Crystal & Symmetry & Method & Remark & Volume [Å³ per atom] & lab value \\
\hline
InKSe2 & I-42d, no. 122 & MACE-MPA-0 (machine-learned potential) & - & 34.3 & InKSe2 (C2/c): volume = 31.17 Å³/atom (diffraction) \\
cristobalite-type AlPO4 & I-4, no. 82 & MACE-MPA-0 (machine-learned potential) & - & 16.4 & AlPO4 (P3121): volume = 12.89 Å³/atom (diffraction) \\
RuCaO3 & I4/mcm, no. 140 & MACE-MPA-0 (machine-learned potential) & - & 11.8 & RuCaO3 (Pnma): volume = 11.29 Å³/atom (diffraction) \\
LiSbSe2 & Cm, no. 8 & SevenNet-0 (machine-learned potential) & doubtful & 24.2 & - \\
In2AuNi2 & P3m1, no. 156 & DFT-PBEsol & - & 16.6 & - \\
TaLuLaAsO8 & Cm, no. 8 & DFT-PBEsol & - & 12.4 & - \\
WP2 & C2/m, no. 12 & DFT-PBEsol & - & 14.4 & volume = 14.60 Å³/atom (diffraction) \\
SnGe2S4O2 & P1, no. 1 & MACE-MPA-0+D3(BJ) (machine-learned potential) & - & 21.2 & - \\
Heusler MnCo2Si & - & DFT-PBEsol & - & 10.7 & volume = 11.09 Å³/atom (diffraction) \\
R8 Ge & - & PET-OMAD-S (machine-learned potential) & - & 20.4 & Ge (Fd-3m): volume = 22.64 Å³/atom (298 K, diffraction) \\
CsKS3 & Cmc21 & PBEsol+D3 & - & 27.9 & - \\
InAlO3 & Cm & DFT-PBEsol & - & 11.1 & - \\
MgAuCa6 & C2/m, no. 12 & DFT-PBEsol & - & 32.6 & - \\
YP & I4/mmm, no. 139 & DFT-PBEsol & - & 22.0 & YP (Fm-3m): volume = 22.69 Å³/atom (diffraction) \\
ordered MgH2Mo0.5W0.5O5 & P1, no. 1 & MACE-MPA-0 (machine-learned potential) & - & 12.5 & - \\
MnP & Pnma, no. 62 & DFT-PBEsol & - & 11.6 & volume = 12.34 Å³/atom (diffraction) \\
CdSnTe2 & R-3m, no. 166 & DFT-PBEsol & - & 28.7 & - \\
Fe3RuZn2Ge2 & I4mm & PET-OMat-S (machine-learned potential) & - & 12.7 & - \\
SnTiP2N6 & Imm2, no. 44 & PET-OMat-S (machine-learned potential) & - & 13.6 & - \\
Pd3Ni2MnGe3 & Amm2, no. 38 & SevenNet-0 (machine-learned potential) & - & 14.3 & - \\
Ni6CoMn & P4/mmm, no. 123 & MEAM (force field) & - & 11.1 & - \\
β-Cu2P2O7 & C2/m & DFT-PBE & - & 11.8 & volume = 10.91 Å³/atom (diffraction) \\
ordered SnS1.5Se0.5 & C2/m, no. 12 & r²SCAN+D3(BJ) & - & 24.0 & - \\
SnCuP2 & I-42d, no. 122 & DFT-PBE & - & 21.6 & - \\